Simulation summary

HSE predicts that GeS in Fm-3m, No. 225 (on the lattice of GeSe) has a calculated VBM–CBM gap of 0.70 eV. Experimentally, unstrained GeS (orthorhombic, Pnma) has a band gap of 1.8 eV.
GFN1-xTB (tight binding) predicts that ordered W0.75Mo0.25S2 in P-6m2, No. 187 has a calculated VBM–CBM gap of 0.82 eV. In experiments on W0.75Mo0.25S2 (alloy, P63/mmc), the optical gap is 1.9 eV (1 layer, reflectance contrast at room temperature).
GGA-PBEsol predicts that MgLu2O4 in I4/mmm, No. 139 has a calculated VBM–CBM gap of 3.17 eV.
revPBE predicts that Pd3Au in Pm-3m, No. 221 (on the lattice of Cu3Au) has a calculated VBM–CBM gap of 0.00 eV.
GLLB-SC predicts that Zr2HfO6 in I4/mmm (at 3 GPa) has a calculated VBM–CBM gap of 6.38 eV.
GGA-PBEsol gives Ta2Nb2WGe5 in R-3m, No. 166 a calculated VBM–CBM gap of 0.00 eV.
GGA-PBEsol predicts that ordered LiTa0.5Nb0.5O3 in R-3, No. 148 has a calculated VBM–CBM gap of 2.88 eV.
TPSS gives Ba2SrZr3O9 in Cmmm, No. 65 a calculated VBM–CBM gap of 3.38 eV.
WC predicts that Ca2TiSnO6 in P4mm, No. 99 (on the lattice of Pb2TiSnO6) has a calculated VBM–CBM gap of 1.89 eV.
HSE06@PBE predicts that ordered Sn1.5Ge1.5N4 in C2, No. 5 has a calculated VBM–CBM gap of 1.81 eV.
SCAN gives Bi3SbTe6 in Pm, No. 6 (-1.2% uniaxial strain along [100]) a calculated VBM–CBM gap of 0.39 eV.
GGA-PBE gives ordered In0.5Ga0.25Al0.25N in P3m1, No. 156 a calculated VBM–CBM gap of 0.53 eV.
HSE06@PBE predicts that NaLiTaNbO6 in R3 has a calculated VBM–CBM gap of 6.16 eV.
vdW-DF-cx predicts that Zr3O in R32 has a calculated VBM–CBM gap of 0.00 eV.
GGA-PBE gives a two-dimensional (2D) nanosheet of MoSeTe a calculated VBM–CBM gap of 1.28 eV.
GGA-PBE gives NaSc2AuO4 in C2/m, No. 12 a calculated VBM–CBM gap of 2.38 eV.
GGA-PBE predicts that Mg2YPO6 in Cc, No. 9 has a calculated VBM–CBM gap of 3.65 eV.
GW (G0W0@PBE) predicts that ordered In0.5Al0.5N in P4/mmm, No. 123 has a calculated VBM–CBM gap of 1.90 eV. When In0.5Al0.5N (alloy, wurtzite, P63mc) is measured, the optical gap is 2.56 eV (film, sputtered on sapphire, degenerate n-type 10^20-10^21 cm-3, Burstein-Moss shifted).
GGA-PBEsol predicts that BaAl2HfO6 in I-42m, No. 121 has a calculated VBM–CBM gap of 3.43 eV.
PBE0@PBE predicts that GaAlN2 in P3m1 (P3m1 order with 17% unlike pairs) has a calculated VBM–CBM gap of 4.38 eV.
GW (G0W0@LDA) predicts that rock-salt AgCl has a calculated VBM–CBM gap of 2.38 eV. As measured, AgCl (Fm-3m) has a band gap of 3.2 eV (298 K).
HSE gives ordered WS0.5Se1.5 in P-3m1, No. 164 (P-3m1 order with 20% unlike pairs) a calculated VBM–CBM gap of 1.25 eV.
r²SCAN predicts that ordered Sc1.5Al1.5YN4 in Cm, No. 8 (-1.6% biaxial strain in the (010) plane) has a calculated VBM–CBM gap of 1.22 eV.
LDA predicts that SiSeBr2 in C2/m, No. 12 has a calculated VBM–CBM gap of 0.00 eV.